Calculated properties

Compound & Symmetry & Case & Method & Remark & ω$_{max}$(Γ) [cm^-1] & measured \\
\hline
Na$_3$NbS$_4$ & P$\bar{4}$3m & - & SevenNet-l3i5 (machine-learned potential) & without LO-TO splitting & 438 & - \\
SnGe2SiO8 & C2/m & - & MACE-MPA-0 (machine-learned potential) & without LO-TO splitting & 792 & - \\
SrPbNb$_2$O$_6$ & P4/mmm & - & SevenNet-l3i5 (machine-learned potential) & without LO-TO splitting & 561 & - \\
Sn$_3$Ge$_3$N$_8$ & P$\bar{6}$ & - & SevenNet-l3i5 (machine-learned potential) & without LO-TO splitting & 798 & - \\
SnSi$_3$Ge$_4$ & Pmm2 & +1% equibiaxial strain in (001) & GFN1-xTB (tight binding) & without LO-TO splitting & 336 & - \\
ThB$_2$C & R$\bar{3}$m & - & MACE-MPA-0 (machine-learned potential) & without LO-TO splitting & 1302 & - \\
CdZnSSe & P3m1 & under 2 GPa pressure & LDA & without LO-TO splitting & 358 & - \\
InBSb$_2$ & R3m & - & MACE-MPA-0 (machine-learned potential) & without LO-TO splitting & 459 & - \\
H$_2$ZnO$_2$ & - & nanosheet, under an in-plane biaxial strain of +0.5% & PBEsol & without LO-TO splitting & 3780 & - \\
GeSi$_4$C$_5$ & Imm2 & - & PET-MAD-S 1.6 (machine-learned potential) & without LO-TO splitting & 869 & - \\
CsAgO & Cmcm & - & MACE-MPA-0 (machine-learned potential) & without LO-TO splitting & 489 & - \\
RbBiF4 & R-3m & on the lattice of KBiF4 & r2SCAN & without LO-TO splitting & 458 & - \\
hexagonal LaCl3 & P63/m & - & PET-MAD-S 1.6 (machine-learned potential) & without LO-TO splitting & 247 & highest zone-centre phonon 217 cm⁻¹ (Raman scattering) \\
Co9Cu5 & P3m1 & - & PET-OMat-S (machine-learned potential) & without LO-TO splitting & 296 & - \\
CuPt-ordered InGaAs2 & R3m & +2% biaxial strain in the (0001) plane & PBEsol & without LO-TO splitting & 242 & - \\
chalcopyrite magnesium silicon phosphide & - & - & PBEsol & without LO-TO splitting & 480 & - \\
wurtzite SiGe & P63mc & - & PET-OMat-S (machine-learned potential) & without LO-TO splitting & 398 & Si0.5Ge0.5 (diamond-type random alloy, Fd-3m): highest zone-centre phonon 490 cm⁻¹ (film, 300 K, Raman scattering) \\
Co3PtSi4 & R3 & - & PET-OMat-S (machine-learned potential) & without LO-TO splitting & 393 & - \\
ScAg2 & I4/mmm & - & PET-OMAD-S (machine-learned potential) & without LO-TO splitting & 223 & - \\
delta-tungsten mononitride & - & - & CHGNet 0.3.0 (machine-learned potential) & without LO-TO splitting & 293 & - \\
Cd$_5$Se$_2$Te$_3$ & I$\bar{4}$m2 & - & Stillinger-Weber (force field) & without LO-TO splitting & 240 & - \\
double perovskite BYNO & - & using the Ba$_2$ScNbO$_6$ cell parameters & RPBE & without LO-TO splitting & 842 & unstrained Ba2YNbO6 (Fm-3m): highest zone-centre phonon 806 cm⁻¹ (powder, Raman) \\
Au7Cu3 & C2 & - & EAM (force field) & without LO-TO splitting & 196 & - \\
NiAg & P$\bar{6}$m2 & - & PET-OMat-S (machine-learned potential) & without LO-TO splitting & 228 & - \\
zinc silicon nitride (ZnSiN$_2$) & P3m1 & +1.5% equibiaxial strain in (0001) & vdW-DF-cx & without LO-TO splitting & 976 & - \\
Na$_6$GeO & P$\bar{6}$m2 & - & SevenNet-l3i5 (machine-learned potential) & without LO-TO splitting & 262 & - \\
SrSc$_2$SnO$_6$ & R32 & - & PBEsol & without LO-TO splitting & 726 & - \\
rock-salt lead telluride & Fm$\bar{3}$m & - & PBEsol & without LO-TO splitting & 44 & highest zone-centre phonon 18 cm⁻¹ (rock salt, 5 K, optical spectroscopy) \\
Mg₃SSeTe & Imm2 & - & PET-OMat-S (machine-learned potential) & without LO-TO splitting & 322 & - \\
MgIn$_3$ & Pm$\bar{3}$m & - & PBE & without LO-TO splitting & 151 & - \\
LaYAl$_2$O$_6$ & I$\bar{4}$2m & - & SevenNet-0 (machine-learned potential) & without LO-TO splitting & 736 & - \\
L12 Pd3Fe & Pm-3m & - & EAM (force field) & without LO-TO splitting & 227 & - \\